* HfNbC₂ in P3̄m1, trigonal: PBEsol direction-averaged resistivity scaling figure of merit (ρ_0λ) 12.86 10⁻¹⁶ Ω m², ρλ figure of merit for basal-plane transport 11.43 10⁻¹⁶ Ω m², ρλ figure of merit for c-axis transport 17.13 10⁻¹⁶ Ω m², Poisson's ratio (Hill) 0.248, isotropic aggregate V_P 6.786 km/s, S-wave velocity of the polycrystalline material 3.926 km/s
* WMoCSi in P3m1, trigonal: PBEsol direction-averaged resistivity scaling figure of merit (ρ_0λ) 15.46 10⁻¹⁶ Ω m², ρλ figure of merit for basal-plane transport 19.09 10⁻¹⁶ Ω m², ρλ figure of merit for c-axis transport 11.20 10⁻¹⁶ Ω m², Poisson's ratio (Hill) 0.249, isotropic aggregate V_P 6.939 km/s, S-wave velocity of the polycrystalline material 4.009 km/s
* TiHfCN in P3m1, trigonal: PBEsol direction-averaged resistivity scaling figure of merit (ρ_0λ) 12.32 10⁻¹⁶ Ω m², ρλ figure of merit for basal-plane transport 18.82 10⁻¹⁶ Ω m², ρλ figure of merit for c-axis transport 7.286 10⁻¹⁶ Ω m², Poisson's ratio (Hill) 0.254, isotropic aggregate V_P 6.884 km/s, S-wave velocity of the polycrystalline material 3.954 km/s [experiment: TiHfCN (alloy, Fm-3m): Poisson's ratio = 0.21 (sound velocity)]
* BaAlGe in P-6m2: r2SCAN direction-averaged resistivity scaling figure of merit (ρ_0λ) 22.40 10⁻¹⁶ Ω m², ρλ figure of merit for basal-plane transport 18.12 10⁻¹⁶ Ω m², ρλ figure of merit for c-axis transport 42.46 10⁻¹⁶ Ω m², Poisson's ratio (Hill) 0.187, isotropic aggregate V_P 4.611 km/s, S-wave velocity of the polycrystalline material 2.860 km/s
* hcp Mg in P6₃/mmc, hexagonal: r2SCAN direction-averaged resistivity scaling figure of merit (ρ_0λ) 10.50 10⁻¹⁶ Ω m², ρλ figure of merit for basal-plane transport 10.94 10⁻¹⁶ Ω m², ρλ figure of merit for c-axis transport 9.726 10⁻¹⁶ Ω m², Poisson's ratio (Hill) 0.261, isotropic aggregate V_P 6.245 km/s, S-wave velocity of the polycrystalline material 3.550 km/s [experiment: Poisson's ratio = 0.3 (acoustic wave velocities), longitudinal speed of sound = 5.77 km/s (drawn, annealed), transverse speed of sound = 3050 m/s (298 K, annealed)]
* Nb2CSi in P-6m2: r2SCAN direction-averaged resistivity scaling figure of merit (ρ_0λ) 20.96 10⁻¹⁶ Ω m², ρλ figure of merit for basal-plane transport 17.30 10⁻¹⁶ Ω m², ρλ figure of merit for c-axis transport 36.27 10⁻¹⁶ Ω m², Poisson's ratio (Hill) 0.343, isotropic aggregate V_P 6.751 km/s, S-wave velocity of the polycrystalline material 3.297 km/s
* NiRhAl₂ in P4/mmm, tetragonal: PBEsol direction-averaged resistivity scaling figure of merit (ρ_0λ) 11.04 10⁻¹⁶ Ω m², ρλ figure of merit for basal-plane transport 11.56 10⁻¹⁶ Ω m², ρλ figure of merit for c-axis transport 10.13 10⁻¹⁶ Ω m², Poisson's ratio (Hill) 0.305, isotropic aggregate V_P 6.518 km/s, S-wave velocity of the polycrystalline material 3.452 km/s
* NbMo₂ in P3̄m1, trigonal: PBEsol direction-averaged resistivity scaling figure of merit (ρ_0λ) 6.810 10⁻¹⁶ Ω m², ρλ figure of merit for basal-plane transport 7.005 10⁻¹⁶ Ω m², ρλ figure of merit for c-axis transport 6.452 10⁻¹⁶ Ω m², Poisson's ratio (Hill) 0.316, isotropic aggregate V_P 6.249 km/s, S-wave velocity of the polycrystalline material 3.243 km/s
* Ir₃Cu in P6̄m2, hexagonal: PBEsol direction-averaged resistivity scaling figure of merit (ρ_0λ) 5.600 10⁻¹⁶ Ω m², ρλ figure of merit for basal-plane transport 5.277 10⁻¹⁶ Ω m², ρλ figure of merit for c-axis transport 6.381 10⁻¹⁶ Ω m², Poisson's ratio (Hill) 0.311, isotropic aggregate V_P 5.037 km/s, S-wave velocity of the polycrystalline material 2.638 km/s
* PtCuAl in P3m1, trigonal: PBEsol direction-averaged resistivity scaling figure of merit (ρ_0λ) 8.172 10⁻¹⁶ Ω m², ρλ figure of merit for basal-plane transport 8.445 10⁻¹⁶ Ω m², ρλ figure of merit for c-axis transport 7.678 10⁻¹⁶ Ω m², Poisson's ratio (Hill) 0.344, isotropic aggregate V_P 4.679 km/s, S-wave velocity of the polycrystalline material 2.284 km/s
* Ti₂CuAl in P4/mmm, tetragonal: PBEsol direction-averaged resistivity scaling figure of merit (ρ_0λ) 11.81 10⁻¹⁶ Ω m², ρλ figure of merit for basal-plane transport 9.653 10⁻¹⁶ Ω m², ρλ figure of merit for c-axis transport 21.33 10⁻¹⁶ Ω m², Poisson's ratio (Hill) 0.289, isotropic aggregate V_P 6.420 km/s, S-wave velocity of the polycrystalline material 3.498 km/s
* NaTl-type LiGa: PBE direction-averaged resistivity scaling figure of merit (ρ_0λ) 40.29 10⁻¹⁶ Ω m²
* MoCo₂Al in P4/mmm, tetragonal: r2SCAN direction-averaged resistivity scaling figure of merit (ρ_0λ) 12.46 10⁻¹⁶ Ω m², ρλ figure of merit for basal-plane transport 11.75 10⁻¹⁶ Ω m², ρλ figure of merit for c-axis transport 14.18 10⁻¹⁶ Ω m², Poisson's ratio (Hill) 0.238, isotropic aggregate V_P 7.238 km/s, S-wave velocity of the polycrystalline material 4.242 km/s
* HfNbSi2 in R-3m: PBEsol direction-averaged resistivity scaling figure of merit (ρ_0λ) 13.33 10⁻¹⁶ Ω m², ρλ figure of merit for basal-plane transport 11.88 10⁻¹⁶ Ω m², ρλ figure of merit for c-axis transport 17.66 10⁻¹⁶ Ω m², Poisson's ratio (Hill) 0.322, isotropic aggregate V_P 5.308 km/s, S-wave velocity of the polycrystalline material 2.721 km/s
* TiNbC in R3m, rhombohedral: PBEsol direction-averaged resistivity scaling figure of merit (ρ_0λ) 10.05 10⁻¹⁶ Ω m², ρλ figure of merit for basal-plane transport 11.29 10⁻¹⁶ Ω m², ρλ figure of merit for c-axis transport 8.237 10⁻¹⁶ Ω m², Poisson's ratio (Hill) 0.416
* NbCoCuAl in P4mm, tetragonal: PBEsol direction-averaged resistivity scaling figure of merit (ρ_0λ) 11.37 10⁻¹⁶ Ω m², ρλ figure of merit for basal-plane transport 8.806 10⁻¹⁶ Ω m², ρλ figure of merit for c-axis transport 27.25 10⁻¹⁶ Ω m², Poisson's ratio (Hill) 0.295, isotropic aggregate V_P 6.184 km/s, S-wave velocity of the polycrystalline material 3.336 km/s